According to HSE12, tetragonal CuNb₂ in #140 has an atomic volume of 15.9 Å^3/atom. At the SevenNet-l3i5 (machine-learned potential) level, hexagonal CuSrSb in #194 shows an atomic volume of 26.5 Å^3/atom. According to HSE12s, orthorhombic NiIrW₂ in #25 has an atomic volume of 13.9 Å^3/atom. According to MACE-MPA-0 (machine-learned potential), MoSi2-type PdTi₂ has an atomic volume of 16.0 Å^3/atom. Measurements on it find a volume of 16.00 Å³/atom (diffraction). According to PET-OMat-S (machine-learned potential), orthorhombic In₃Al₅Cu₂Ag₂ in #42 has an atomic volume of 19.6 Å^3/atom. At the r²SCAN level, Li3MgZn6Al2 in R3m shows an atomic volume of 16.0 Å^3/atom. At the GGA-PBEsol level, cubic PbNiFe₂ in #216 shows an atomic volume of 13.8 Å^3/atom. At the r²SCAN level, hexagonal Cu₆MoTi₂ in #191 shows an atomic volume of 12.9 Å^3/atom. At the LDA level, orthorhombic Rh₂Ti in #65 (+1% (001) biaxial strain) shows an atomic volume of 13.8 Å^3/atom. According to HISS, tetragonal InZnTiNb in #99 has an atomic volume of 17.2 Å^3/atom. At the r²SCAN level, PbSn4Se5 in R-3m shows an atomic volume of 27.7 Å^3/atom. According to r2SCAN+rVV10, RuGe2 in C2/m (-1% uniaxial strain along [100]) has an atomic volume of 15.3 Å^3/atom. At the optB88-vdW level, A-type yttrium sesquioxide in #164 shows an atomic volume of 13.6 Å^3/atom. Measurements on Y2O3 (Ia-3) find a volume of 14.90 Å³/atom (295 K, diffraction). At the GGA-PBEsol level, rhombohedral HgRb₄P₂ in #166 shows an atomic volume of 38.8 Å^3/atom. According to N12, Pt in Fm-3m has an atomic volume of 15.2 Å^3/atom. When Pt (Fm-3m) is measured, the volume is 15.09 Å³/atom (diffraction). At the r²SCAN level, rhombohedral Al₄GaSb₂As₃ in #160 shows an atomic volume of 25.4 Å^3/atom.